Calculations on a sheet of 1T-PtSe2 (P-3m1) (5 layers) with PBE+D3(BJ) yield a D(E) averaged from about 0.2 eV below to about 0.2 eV above EF of 0.210 states/eV per atom.
Calculations on neutral antisite Zr on the Ba sublattice (Zr_Ba) in SnZrBa2O6 (Fm-3m) (40-atom supercell) with LDA (remark: doubtful: the moment doesn't fit the electron count, so bands are partly filled on this k-mesh) yield a calculated maximum gap around the Fermi energy of 3.285 eV and a calculated highest occupied to lowest unoccupied eigenvalue gap of 0.000 eV. Measurements on undoped BaZr0.5Sn0.5O3 (alloy, Pm-3m) find a band gap of 4.2 eV (UV-vis diffuse reflectance at room temperature).
Calculations on HfFeGe (P31m) with GGA-PBEsol yield a D(E) averaged from about 0.4 eV below to about 0.4 eV above EF of 0.689 states/eV per atom.
Calculations on a film with its surfaces parallel to the (110) planes of ordered Mg0.5Cd0.5 (t ≈ 8 Å, outermost Cd atoms replaced with Ca) with GGA-PBEsol yield a D(E) averaged from about 0.2 eV below to about 0.2 eV above EF of 0.498 states/eV per atom.
With LDA, we obtain for ordered Na0.5Li0.5TiO2(010) surface (C2/m) (t_film = 7.3 Å) a D(E) averaged from about 0.2 eV below to about 0.2 eV above EF of 0.292 states/eV per atom.
With rev-vdW-DF2, we obtain for epsilon-Hf3N2(11-20) surface (t_film = 9.6 Å) a WF of 3.39 eV.
Calculations on a film with its surfaces parallel to the (11-20) planes of zinc selenide (~8 Å thick) with GGA-PBE yield a calculated Eg of 2.08 eV.
Calculations on an ultrathin sheet of bismuth telluride (R-3m) (1-layer) with AM05 yield a calculated Eg^dir of 1.311 eV. In the lab, bulk Bi2Te3 (R-3m) shows a smallest direct gap of 0.18 eV.